Calculated properties

Formula, Space group, System, Method, Remark, Result, experiment
hexagonal Re2N, "P63/mmc, hexagonal", "neutral N_i, supercell size: 24 atoms", GGA-PBEsol, -, largest displacement of a host atom 0.147 Å, -
trigonal Ga2AlN3, "P3m1, trigonal", "(11-20) face, 4.7 Å thick layer", HSE06@PBE, -, calculated lowest direct bandgap 2.658 eV, "Ga2AlN3 (alloy, P63mc): band gap = 4.09 eV (film, photoluminescence peak)"
BeCd4Se2Te3, Cm, "(010) surface, 8.7 Å film", rSCAN, -, EA 3.86 eV, -
hexagonal tungsten disulfide, "P63/mmc, hexagonal", "neutral V_S, supercell size: 24 atoms, chemical potential limit: S-rich", SevenNet-l3i5+D3(BJ) (machine-learned potential), -, formation energy E_f 3.31 eV, -
In5P4As, Imm2, "(100) surface, 6.4 Å film", GGA-PBE, -, γ_surf 0.59 J/m^2, -
tetragonal BaFe2PAs, "I4mm, tetragonal", "(100) face, 3.8 Å thick layer", r²SCAN, doubtful: it includes the strain energy of another functional's geometry, γ_surf 0.89 J/m^2, -
rhombohedral ordered In0.5Ga1.5S3, "R3, rhombohedral", -, GGA-PBE, doubtful: the gap is so narrow that the bands may be inverted, directionally averaged hole effective mass (harmonic mean) 0.625 m₀, -
monoclinic HfVSe4, "P2/m, monoclinic", -, PBE+D3(BJ), -, avg. interlayer spacing 5.922 Å, -
cubic ordered Na3OBr0.5Cl0.5, "Fm-3m, cubic", "neutral V_Br, supercell size: 40 atoms", HSE, -, calculated widest DOS gap near the Fermi level E_F 1.992 eV; calculated HOMO-LUMO gap 0.475 eV; total spin magnetic moment of the cell 1 μB; maximum spin magnetic moment on a single atom 0.007 μB, -
monoclinic YLuCl6, "C2, monoclinic", "isolated sheet, 4L", vdW-DF-cx, -, E_vac − E_VBM 7.95 eV, -
Li3Ga2, R-3m, "(0001) surface, 9.2 Å film", DFT-LDA, -, average DOS within approximately ±0.2 eV of the Fermi level 0.447 states/eV per atom, -
monoclinic ordered AlP0.8As0.2, "Cm, monoclinic", "neutral V_Al (next to 1 As and 3 P), supercell size: 30 atoms", r²SCAN, -, mean outward NN displacement Δr around the defect 0.005 Å; largest displacement of a host atom 0.101 Å, -
monoclinic InGa5P3Sb3, "Cm, monoclinic", -, GGA-PBE, -, average bond length from P to its 4 closest atoms 2.492 Å, -
rhombohedral ordered TiCl1.5Br1.5, "R3, rhombohedral", "isolated sheet, 2L", r²SCAN+D3(BJ)-ATM, -, net spin moment 0.25 Bohr magnetons per atom, -
monoclinic In4BAs2Sb3, "Cm, monoclinic", "Sn_In (next to 4 Sb), 1 out of 12", PET-OMat-S (machine-learned potential), -, ΔE_sub 0.15 eV, -
cubic MoMn2Si, "Fm-3m, cubic", "neutral Mn_Si, supercell size: 32 atoms", GGA-PBEsol, -, mean outward NN displacement Δr around the defect -0.002 Å; largest displacement of a host atom 0.010 Å, -